Simulation summary

| crystal | space group | functional | result | measured |
|---|---|---|---|---|
| B2 IrY | Pm-3m, No. 221 | r²SCAN | formation energy -0.9 eV per atom | formation enthalpy -132 kJ/mol, or -0.683 eV/atom (powder, direct synthesis calorimetry at 1473 K) |
| Al2Pd9Sc | P4/mmm, No. 123 | r²SCAN | V/N 15 A^3/atom | - |
| Rh5Si2Y | Immm, No. 71 | r²SCAN | mean net atomic charge of Y from Bader analysis 1.84 e; mean net atomic charge of Rh from Bader analysis -0.79 e; mean net atomic charge of Si from Bader analysis 1.06 e | - |
| Ti5RhGa6 | Immm | r²SCAN | 4p-projected electron count per Ga site in the occupied bands 2.4; normalized first moment of the occupied Ga 4p projected density of states about E_F -3.49 eV | - |